Simulation summary

Compound, Symmetry, Case, Theory, Remark, Result, experiment
Ni7AuIn4, "P2/m, No. 10", "[100], [010] shear strain component = +3%", LDA, -, density of states N(E) averaged over approximately E_F ± 0.4 eV 0.704 states/eV per atom, -
Ti2NbCo8Cu, "Pmm2, No. 25", (001) in-plane biaxial strain of +2%, MACE-MPA-0 (machine-learned potential), -, atomic volume 12.6 Å³ per atom, -
MnFe5Ni6, P4/mmm, -, WC, -, net magnetization 1.41 Bohr magnetons per atom, -
Ni3P, P63/mmc, on the lattice of Ni3As, PBEsol, -, average nearest-neighbor distance 2.466 Å; mean P-site bond distance (CN = 12) 2.496 Å, -
Hf2VC3, "P21/m, No. 11", -, rSCAN, doubtful: it includes the strain energy of another functional's geometry, formation energy from the elements -0.90 eV/atom, -
ScGe2InTe5, "P3m1, No. 156", -, rev-vdW-DF2, -, atomic volume 29.0 Å³ per atom, -
cubic perovskite SrZrO3, -, -, HSE06, -, calculated E_gap 4.90 eV, -
PdNi3Ge2Si2, "Pm, No. 6", -, MACE-MPA-0 (machine-learned potential), -, formation energy from the elements -0.40 eV/atom, -
β-Sn3N4, "P63/m, No. 176", -, RPBE+D3, doubtful: it includes the strain energy of another functional's geometry, formation energy from the elements 0.38 eV/atom, -
Na2ZnPbO4, "C2221, No. 20", -, r2SCAN, doubtful: it includes the strain energy of another functional's geometry, formation energy from the elements -1.44 eV/atom, -
La2ScAlO6, "P-6m2, No. 187", with the lattice vectors of Y2ScAlO6, PBEsol, -, frequency of the lowest Γ-point optical mode (negative values denote imaginary frequencies) 84.81 cm⁻¹, -
ordered Ta1.5Nb0.5O5, "Amm2, No. 38", -, PBEsol, -, atomic volume 17.2 Å³ per atom, -
hexagonal WO3, "P6/mmm, No. 191", -1% strain applied along the [11-20] axis, PBE, -, E_strain 1.848 meV atom⁻¹; axial stress under uniaxial loading (tensile positive) -3.573 GPa, -
NbMoS4, "P-6m2, No. 187", -0.75% strain applied along the [11-20] axis, optB88-vdW, -, density of states N(E) averaged over approximately E_F ± 0.2 eV 0.439 states/eV per atom, -
zinc blende ZnS, -, (111) in-plane biaxial strain of +0.5%, revPBE, -, calculated min. direct gap 2.295 eV, "unstrained ZnS (sphalerite, F-43m): band gap = 3.54 eV (298 K)"
LaSi2, "P4132, No. 213", -, PBE+D3(BJ), -, density of states N(E) averaged over approximately E_F ± 0.4 eV 0.682 states/eV per atom, -
rock salt BaTe, "Fm-3m, No. 225", -3% strain applied along the [111] axis, B3PW91, -, calculated min. direct gap 2.928 eV, -
La2Zn17, "R-3m, No. 166", -, PET-OMat-S (machine-learned potential), -, atomic volume 16.9 Å³ per atom, volume = 16.89 Å³/atom (diffraction)
PbZrBr6, -, sheet, r2SCAN, -, calculated min. direct gap 3.093 eV, -
calcite-type VBO3, -, spin-paired calculation, AM05, doubtful: it includes the strain energy of another functional's geometry, energy relative to the ferromagnetically initialized configuration 697.4 meV per V atom, -
RuPdNi2Si4, Pm, -, BLYP, -, atomic volume 14.3 Å³ per atom, -
CsRbPdIBr5, "Imm2, No. 44", -, SevenNet-0 (machine-learned potential), -, formation energy from the elements -1.09 eV/atom, -
MgVAsO6, "Cm, No. 8", "under uniaxial strain of +1.5% in the [001] direction, other dimensions fixed", PBEsol, -, E_strain 0.772 meV atom⁻¹; axial stress under uniaxial loading (tensile positive) 1.769 GPa, -
CuPt-ordered InP0.5As0.5, -, +0.5% strain applied along the [0001] axis, PBE+D3(BJ), -, calculated E_gap 0.00 eV, -